First-principles data

Crystal	Symmetry	System	Functional	Theoretical band gap [eV]	measured
CaPdRuSi2	F222, #22	-	SCAN	0.0	-
HfSiO4	P63mc	-	LDA	4.7	HfSiO4 (amorphous): band gap = 6.0 eV
Y3Ag2Ga	P4/mmm	-	HSE12s	0.0	-
InGa2AsSb2	P3m1, #156	-	PBEsol+D3	0.0	-
Zr3Ti3Te4	Amm2	+2% uniaxial strain along [100]	r²SCAN+rVV10	0.0	-
In3Ga2Sb5	I-4m2, #119	-	r²SCANh	0.4	-
RbInSe	P21/m, #11	-	SOGGA	0.0	-
Ga3Al2N5	I-4m2, #119	6 GPa	r²SCANh	3.9	Al0.4Ga0.6N (alloy, wurtzite, P63mc): band gap = 4.22 eV (film, 295 K, optical transmission)